With PBEsol, we obtain for Na$_{4}$AgF$_{3}$Br$_{2}$ (Immm, No. 71) (remark: without LO-TO splitting) a top zone-centre optical mode of 289 cm-1. With LDA+SOC, we obtain for scandium monotelluride (ScTe) (Fm-3m, No. 225) (remark: without LO-TO splitting) a top zone-centre optical mode of 220 cm-1. With MACE-MPA-0 (machine-learned potential), we obtain for Ca$_{2}$Bi$_{2}$O$_{5}$ (P2$_{1}$/c, No. 14) (remark: without LO-TO splitting) a top zone-centre optical mode of 577 cm-1. Calculations on Mg$_{3}$Pd$_{3}$As$_{4}$ (P-43m, No. 215) with MACE-MPA-0 (machine-learned potential) (remark: without LO-TO splitting) yield a top zone-centre optical mode of 232 cm-1. Calculations on alpha-quartz SiO2 (P3221) (+3% biaxial strain in the (0001) plane, other dimensions held) with r²SCAN+D3(BJ)-ATM (remark: without LO-TO splitting) yield a top zone-centre optical mode of 1168 cm-1. As measured, unstrained SiO2 (P3221) has a highest zone-centre phonon of 1157 cm⁻¹ (1.5 K, infrared reflectivity fit). Calculations on β-mercuric sulfide with BLYP (remark: without LO-TO splitting) yield a top zone-centre optical mode of 134 cm-1. In experiments on HgS (F-43m), the highest zone-centre phonon is 177 cm⁻¹ (film, optical spectra). Calculations on CdZnTe$_{2}$ (R3m, No. 160) with PBE (remark: without LO-TO splitting) yield a top zone-centre optical mode of 165 cm-1. With PBE, we obtain for ZrWC$_{2}$ (P-6m2, No. 187) (remark: without LO-TO splitting) a top zone-centre optical mode of 726 cm-1. Calculations on InGaNAs (I2$_{1}$2$_{1}$2$_{1}$, No. 24) with r2SCAN (remark: without LO-TO splitting) yield a top zone-centre optical mode of 514 cm-1. With PET-OMAD-S+D3(BJ) (machine-learned potential), we obtain for cubic cadmium telluride (uniaxial strain ∥ [111]: +0.5%) (remark: without LO-TO splitting) a top zone-centre optical mode of 154 cm-1. As measured, unstrained CdTe (F-43m) has a highest zone-centre phonon of 141 cm⁻¹ (Raman scattering). With r2SCAN, we obtain for In$_{4}$Sb$_{3}$P (P-43m, No. 215) (remark: without LO-TO splitting) a top zone-centre optical mode of 274 cm-1. With MEAM (force field), we obtain for hcp metallic rhodium (uniaxial strain ∥ [11-20]: +2.4%) (remark: without LO-TO splitting) a top zone-centre optical mode of 318 cm-1.